First-principles data

formula & symmetry & case & lab value & functional & result \\
\hline
CsAu2Sn2 & P-3m1 & - & - & DFT (r2SCAN) & theoretical density 7.60 g cm⁻³; cohesive energy 3.02 eV per atom; N(E_F) 0.463 per eV per atom \\
RbZn2(SeO3)2(OH) & P-1 & - & - & DFT (r2SCAN) & hole polaron level depth (ε_pol − E_VBM) 2.04 eV; self-trapped hole (STH) binding energy 0.66 eV \\
YbUO4 & R-3m & - & - & r2SCAN+rVV10 & maximum local magnetic moment 0.77 Bohr magnetons; μ_0M 0.00 T; absolute spin polarisation at the Fermi level 100 % \\
Ru2VGa & Fm-3m & - & - & r2SCAN+rVV10 & theoretical density 10.14 g cm⁻³; cohesive energy 5.90 eV per atom; N(E_F) 0.13 per eV per atom \\
LuPt & Pm-3m & (110) surface plane & - & r2SCAN+rVV10 & γ_surf 1.47 J m-2 \\
Hf2CuSb3 & P-4m2 & - & volume 22.03 Å³/atom (diffraction) & DFT (r2SCAN) & volume per atom 21.7 Å^3/atom \\
TlAs4O6Br & P6/mmm & - & - & optB86b-vdW & magnetic moment 0.00 μB/atom \\
NbIO6 & R-3 & (11-20) surface plane & - & HSE06, with the vacuum from r2SCAN+rVV10 & HSE06 ionisation potential (IP) 9.36 eV; EA (HSE06) 6.12 eV \\
AcPd2Al & Cmcm & - & - & DFT (r2SCAN) & theoretical density 8.04 g cm⁻³; cohesive energy 4.55 eV per atom; N(E_F) 0.46 per eV per atom \\
PbHfF8 & I-4m2 & - & - & r2SCAN+rVV10 & volume per atom 12.3 Å^3/atom \\
NaVO2(OH)2 & Pbcn & - & - & DFT (r2SCAN) & ΔE_f -1.89 eV per atom \\
Rb2ScInO4 & P-3m1 & - & - & hybrid DFT (HSE06) & calculated band gap 4.21 eV \\
Ni (100) twist boundary (Σ = 5) containing Nb solute & - & - & - & DFT (PBE) & grain boundary energy (GBE) 0.775 J m-2; solute segregation energy ΔE_seg -0.589 eV per solute; embrittlement energy -0.302 eV per solute; weakest-bound solute segregation energy -0.589 eV \\
CsHgSbSe3 & P2_1/c & - & CsHgSbSe3 (orthorhombic): band gap 1.65 eV & hybrid DFT (HSE06) & calculated band gap 1.92 eV \\
ReRh2Ir & Cmcm & - & - & DFT (r2SCAN) & magnetic moment 0.00 μB/atom \\
Ra3ScRhO6 & C2/m & - & - & DFT (r2SCAN) & energy of the lowest non-ferromagnetic order relative to the ferromagnetic state -12 meV per magnetic atom \\